First-principles data

AlCrO2(OH)2 (Pc) / PBE / maximum magnetic moment on an individual atom 2.33 Bohr magnetons / saturation magnetisation μ_0M_s 0.00 T / magnetic energy difference ΔE = E_other − E_FM (lowest-energy other order) -40 meV per magnetic atom
Ba2MnZn2As2O2 (I4/mmm) / r2SCAN (remark: the magnetic order is undecided) / maximum magnetic moment on an individual atom 3.99 Bohr magnetons / saturation magnetisation μ_0M_s 0.00 T / absolute spin polarisation at the Fermi level 0.0 % / magnetic energy difference ΔE = E_other − E_FM (lowest-energy other order) -3 meV per magnetic atom
sodium vanadium oxide (NaV4O10) (P2_1/c, #14) / r2SCAN+U (remark: the magnetic order is undecided) / maximum magnetic moment on an individual atom 0.56 Bohr magnetons / saturation magnetisation μ_0M_s 0.00 T / magnetic energy difference ΔE = E_other − E_FM (lowest-energy other order) 0.0 meV per magnetic atom
scandium iron nitride (ScFe3N) (P4/mmm, #123) / r2SCAN (remark: the magnetic order is undecided) / maximum magnetic moment on an individual atom 2.90 Bohr magnetons / saturation magnetisation μ_0M_s 1.53 T / absolute spin polarisation at the Fermi level 66 % / magnetic energy difference ΔE = E_other − E_FM (lowest-energy other order) 3 meV per magnetic atom
Ca3CoO5 (P4/ncc) / r2SCAN+U / maximum magnetic moment on an individual atom 2.97 Bohr magnetons / saturation magnetisation μ_0M_s 0.00 T / magnetic energy difference ΔE = E_other − E_FM (lowest-energy other order) -10 meV per magnetic atom
Ac2CoMnO6 (P-1) / r2SCAN+U / maximum magnetic moment on an individual atom 2.79 Bohr magnetons / saturation magnetisation μ_0M_s 0.57 T / magnetic energy difference ΔE = E_other − E_FM (lowest-energy other order) 35 meV per magnetic atom
sodium nickel oxide (NaNi2O3) (P2/m, #10) / r2SCAN+U (remark: the magnetic order is undecided) / maximum magnetic moment on an individual atom 1.67 Bohr magnetons / saturation magnetisation μ_0M_s 0.00 T / absolute spin polarisation at the Fermi level 0.0 % / magnetic energy difference ΔE = E_other − E_FM (lowest-energy other order) -44 meV per magnetic atom
double perovskite OsLuBa2O6 / PBE / maximum magnetic moment on an individual atom 1.24 Bohr magnetons / saturation magnetisation μ_0M_s 0.00 T / magnetic energy difference ΔE = E_other − E_FM (lowest-energy other order) -108 meV per magnetic atom
LiNi2O4 (P4122) / r2SCAN+U / maximum magnetic moment on an individual atom 0.94 Bohr magnetons / saturation magnetisation μ_0M_s 0.18 T / magnetic energy difference ΔE = E_other − E_FM (lowest-energy other order) 149 meV per magnetic atom
strontium manganese copper silicide (Sr2MnCuSi2) (P4/nmm, #129) / r2SCAN / maximum magnetic moment on an individual atom 3.86 Bohr magnetons / saturation magnetisation μ_0M_s 0.00 T / absolute spin polarisation at the Fermi level 0.0 % / magnetic energy difference ΔE = E_other − E_FM (lowest-energy other order) -280.7 meV per magnetic atom
beryllium vanadium fluoride (Be2VF6) (P-1, #2) / r2SCAN+U / maximum magnetic moment on an individual atom 2.18 Bohr magnetons / saturation magnetisation μ_0M_s 0.00 T / magnetic energy difference ΔE = E_other − E_FM (lowest-energy other order) -113 meV per magnetic atom
copper chromium disulfide (R3m, #160) / r2SCAN / maximum magnetic moment on an individual atom 2.75 Bohr magnetons / saturation magnetisation μ_0M_s 0.00 T / magnetic energy difference ΔE = E_other − E_FM (lowest-energy other order) -3.8 meV per magnetic atom; vs experimental value: ordered moment = 2.37 μB (for Cr, by neutron diffraction)
PtPdCuTlO4 (C2/m, #12) / HSE06+D3 / maximum magnetic moment on an individual atom 0.67 Bohr magnetons / saturation magnetisation μ_0M_s 0.00 T
Ba8PdTe5O24 (P21/m) / r2SCAN (remark: the magnetic order is undecided) / maximum magnetic moment on an individual atom 1.19 Bohr magnetons / saturation magnetisation μ_0M_s 0.00 T / magnetic energy difference ΔE = E_other − E_FM (lowest-energy other order) -79 meV per magnetic atom
beryllium cobalt oxide (BeCoO3) (R3m, #160) / r2SCAN / maximum magnetic moment on an individual atom 0.54 Bohr magnetons / saturation magnetisation μ_0M_s 0.27 T / absolute spin polarisation at the Fermi level 100 % / magnetic energy difference ΔE = E_other − E_FM (lowest-energy other order) 5 meV per magnetic atom
chromium hafnium fluoride (CrHfF6) (I4/mmm, #139) / r2SCAN / maximum magnetic moment on an individual atom 3.15 Bohr magnetons / saturation magnetisation μ_0M_s 0.00 T / magnetic energy difference ΔE = E_other − E_FM (lowest-energy other order) -1 meV per magnetic atom